Simulation summary

rutile SnO2 (P42/mnm) | HSE06 | theoretical energy gap 2.34 eV; vs experiment: band gap = 3.6 eV (bulk)
ordered HgTe₀.₅S₀.₅ (P4̄m2), at the lattice parameters of Cd₂TeS | HSE06 | theoretical energy gap 0.00 eV
monoclinic Ag₂CO₃, +4.5% biaxial (100) strain at constant perpendicular cell length | HSE06@PBE | theoretical energy gap 1.96 eV; vs experiment: unstrained Ag2CO3 (monoclinic, P21/m): band gap = 2.5 eV
rutile-type O₂Zr (P4₂/mnm), -1.5% isotropic strain within the (001) plane | HSE06@PBE | theoretical energy gap 5.64 eV; vs experiment: unstrained O2Zr (phase not stated): band gap = 5.7 eV (approximate)
IPSi (P3m1) | LDA | theoretical energy gap 0.00 eV
ZrPtS4 (P2/m), +1.6% biaxial strain in the (100) plane, other dimensions held | PBE+D3(BJ) | theoretical energy gap 0.58 eV
α-OPb, -1.5% isotropic strain within the (001) plane | GW (G0W0@PBE) | theoretical energy gap 1.68 eV; vs experiment: unstrained OPb (litharge (α, tetragonal), P4/nmm): band gap = 1.9 eV
Hf3Ge2 (P63/mmc) | PBE | theoretical energy gap 0.00 eV; vs experiment: Hf3Ge2 (P4/mbm): band gap = 0 eV (metallic, no gap)
Cu₂GeSe₄Zn (I4̄), -2.25% isotropic strain within the (001) plane | PBEsol | theoretical energy gap 0.00 eV; vs experiment: unstrained Cu2GeSe4Zn (I-4): band gap = 1.38 eV (powder, diffuse reflectance)
HfSiTi (P6₃/mmc), +2.4% biaxial (0001) strain at constant perpendicular cell length | LDA | theoretical energy gap 0.00 eV
B₄GeZn (Pmmm) | PBEsol | theoretical energy gap 0.00 eV
ilmenite MgO₃Sn | GW (G0W0@PBEsol) | theoretical energy gap 4.58 eV; vs experiment: MgO3Sn (phase not stated): optical gap = 3.38 eV (film, direct allowed, spray-deposited from 1:1 Mg:Sn solution, annealed at 500 C, Tauc plot)